First-principles data

BiSbSe2Te in R3m; PET-OMAD-S+D3(BJ) (machine-learned potential); shear modulus (Hill average) 30.16 GPa; Young's modulus (Hill average) 76.36 GPa; elastic constant C11 91.56 GPa; elastic constant C12 31.97 GPa; elastic constant C13 40.32 GPa; elastic constant C33 80.67 GPa
W2MoSi6 in C222; MACE-MPA-0 (machine-learned potential); shear modulus (Hill average) 187.4 GPa; Young's modulus (Hill average) 466.1 GPa; Poisson's ratio (Hill average) 0.244; longitudinal speed of sound in a polycrystal 7.973 km/s; transverse speed of sound in a polycrystal 4.642 km/s; elastic Debye temperature 645.3 K
Zr2TaNb2N5 in R3m; PET-MAD-S 1.6 (machine-learned potential); shear modulus (Hill average) 105.5 GPa; Young's modulus (Hill average) 274.8 GPa; elastic constant C11 357.8 GPa; elastic constant C12 150.5 GPa; elastic constant C13 182.0 GPa; elastic constant C33 342.0 GPa
AgCrSSe in No. 160; MACE-MPA-0 (machine-learned potential); shear modulus (Hill average) 22.37 GPa; Young's modulus (Hill average) 60.60 GPa; elastic constant C11 92.94 GPa; elastic constant C12 43.91 GPa; elastic constant C13 57.68 GPa; elastic constant C33 139.6 GPa
BiAuNiSn in P3m1; PET-OMat-S (machine-learned potential); shear modulus (Hill average) 27.38 GPa; Young's modulus (Hill average) 74.14 GPa; elastic constant C11 118.2 GPa; elastic constant C12 63.51 GPa; elastic constant C13 65.87 GPa; elastic constant C33 136.5 GPa
yttrium scandium indium nitride Y3Sc3InN7 in No. 160; PET-OMat-S (machine-learned potential); shear modulus (Hill average) 110.0 GPa; Young's modulus (Hill average) 270.5 GPa; elastic constant C11 326.7 GPa; elastic constant C12 93.40 GPa; elastic constant C13 81.26 GPa; elastic constant C33 336.3 GPa
Ta2AuAg intermetallic in No. 47; MACE-MPA-0 (machine-learned potential); shear modulus (Hill average) 56.07 GPa; Young's modulus (Hill average) 152.6 GPa; Poisson's ratio (Hill average) 0.361; longitudinal speed of sound in a polycrystal 4.024 km/s; transverse speed of sound in a polycrystal 1.877 km/s; elastic Debye temperature 242.9 K
CoMnNi in P3m1; SevenNet-0 (machine-learned potential); shear modulus (Hill average) 78.24 GPa; Young's modulus (Hill average) 209.4 GPa; elastic constant C11 378.8 GPa; elastic constant C12 179.5 GPa; elastic constant C13 127.7 GPa; elastic constant C33 326.4 GPa
rubidium hafnium chloride Rb2HfCl6 in No. 225, at the lattice parameters of Cs2HfCl6; PET-OMat-S+D3(BJ) (machine-learned potential); shear modulus (Hill average) 4.50 GPa; Young's modulus (Hill average) 11.81 GPa; elastic constant C11 15.13 GPa; elastic constant C12 8.27 GPa; elastic constant C44 5.39 GPa; Poisson's ratio (Hill average) 0.314
FeCoNi intermetallic in No. 156; PET-OMat-S (machine-learned potential); shear modulus (Hill average) 56.37 GPa; Young's modulus (Hill average) 152.1 GPa; elastic constant C11 289.3 GPa; elastic constant C12 138.9 GPa; elastic constant C13 84.43 GPa; elastic constant C33 316.0 GPa [experiment: FeCoNi (alloy, Fm-3m): Young's modulus = 174 GPa (isotropic average from single-crystal sound velocities); FeCoNi (Fm-3m): shear modulus = 60 GPa (polycrystal)]
InBPAs in No. 160; DFT-LDA; shear modulus (Hill average) 49.00 GPa; Young's modulus (Hill average) 123.7 GPa; elastic constant C11 137.4 GPa; elastic constant C12 49.05 GPa; elastic constant C13 49.65 GPa; elastic constant C33 227.2 GPa
FeGa4 intermetallic in No. 229; PET-OMat-S (machine-learned potential); shear modulus (Hill average) 45.05 GPa; Young's modulus (Hill average) 115.4 GPa; elastic constant C11 142.2 GPa; elastic constant C12 60.48 GPa; elastic constant C44 48.08 GPa; highest zone-centre vibration of the computed cell 312.5 cm⁻¹
GdAuSn intermetallic in No. 216; MACE-MPA-0 (machine-learned potential); shear modulus (Hill average) 36.35 GPa; Young's modulus (Hill average) 95.69 GPa; elastic constant C11 130.3 GPa; elastic constant C12 65.12 GPa; elastic constant C44 39.10 GPa; Poisson's ratio (Hill average) 0.316
strontium zirconium tin oxide Sr2ZrSnO6 in No. 225; MACE-MPA-0 (machine-learned potential); shear modulus (Hill average) 85.67 GPa; Young's modulus (Hill average) 215.4 GPa; elastic constant C11 292.1 GPa; elastic constant C12 76.02 GPa; elastic constant C44 73.32 GPa; Poisson's ratio (Hill average) 0.257
cadmium zinc sulfide Cd2ZnS3 in No. 44; DFT-LDA; shear modulus (Hill average) 23.13 GPa; Young's modulus (Hill average) 62.56 GPa; Poisson's ratio (Hill average) 0.352; longitudinal speed of sound in a polycrystal 4.605 km/s; transverse speed of sound in a polycrystal 2.198 km/s
magnesium zirconium tin oxide Mg4ZrSnO8 in No. 216; MACE-MPA-0 (machine-learned potential); shear modulus (Hill average) 59.91 GPa; Young's modulus (Hill average) 156.7 GPa; elastic constant C11 188.6 GPa; elastic constant C12 109.2 GPa; elastic constant C44 78.90 GPa; Poisson's ratio (Hill average) 0.307
Cd5HgS2Se4 in P3m1; PET-OMat-S (machine-learned potential); shear modulus (Hill average) 15.45 GPa; Young's modulus (Hill average) 41.71 GPa; elastic constant C11 67.66 GPa; elastic constant C12 38.40 GPa; elastic constant C13 32.54 GPa; elastic constant C33 75.56 GPa
Ga2PAs in P-4m2, on the lattice of In2PAs; PET-OMat-S (machine-learned potential); shear modulus (Hill average) 30.13 GPa; Young's modulus (Hill average) 57.20 GPa; elastic constant C11 58.50 GPa; elastic constant C12 -5.79 GPa; elastic constant C13 -0.75 GPa; elastic constant C33 53.36 GPa
tin selenide SnSe in No. 225, at the lattice parameters of CdSe; r2SCAN meta-GGA; shear modulus (Hill average) 34.69 GPa; Young's modulus (Hill average) 93.42 GPa; elastic constant C11 258.8 GPa; elastic constant C12 22.74 GPa; elastic constant C44 10.19 GPa; Poisson's ratio (Hill average) 0.346 [experiment: unstrained SnSe (Pnma): shear modulus = 9.7 GPa (ultrasonic pulse echo), Poisson's ratio = 0.37 (ultrasonic pulse echo); unstrained SnSe (α, Pnma): Young's modulus = 39 GPa]
ordered Zr0.25Hf0.75O2 in No. 65; MACE-MPA-0 (machine-learned potential); shear modulus (Hill average) 98.80 GPa; Young's modulus (Hill average) 255.6 GPa; Poisson's ratio (Hill average) 0.293; longitudinal speed of sound in a polycrystal 6.456 km/s; transverse speed of sound in a polycrystal 3.492 km/s; elastic Debye temperature 494.9 K
ordered In0.5Ga0.5N in No. 115; PET-MAD-S 1.6 (machine-learned potential); shear modulus (Hill average) 77.56 GPa; Young's modulus (Hill average) 200.4 GPa; elastic constant C11 290.9 GPa; elastic constant C12 57.67 GPa; elastic constant C13 131.2 GPa; elastic constant C33 224.7 GPa
B20 CoSi in No. 198; GFN1-xTB (tight binding); shear modulus (Hill average) 73.94 GPa; Young's modulus (Hill average) 196.8 GPa; elastic constant C11 315.9 GPa; elastic constant C12 133.8 GPa; elastic constant C44 64.30 GPa [experiment: C11 = 345.3 GPa (single crystal, 300 K), C12 = 131.3 GPa (single crystal, 300 K), C44 = 115.9 GPa (single crystal, 300 K)]
gold indium selenide AuInSe2 in No. 156; MACE-MPA-0 (machine-learned potential); shear modulus (Hill average) 4.35 GPa; Young's modulus (Hill average) 12.41 GPa; elastic constant C11 65.41 GPa; elastic constant C12 51.42 GPa; elastic constant C13 11.56 GPa; elastic constant C33 27.59 GPa
SiC in No. 156; SevenNet-0 (machine-learned potential); shear modulus (Hill average) 121.7 GPa; Young's modulus (Hill average) 305.0 GPa; elastic constant C11 390.1 GPa; elastic constant C12 138.0 GPa; elastic constant C13 94.92 GPa; elastic constant C33 420.5 GPa [experiment: SiC (alpha, P63mc): shear modulus = 192 GPa (293 K); SiC (α, P63mc): Young's modulus = 410 GPa (ceramic)]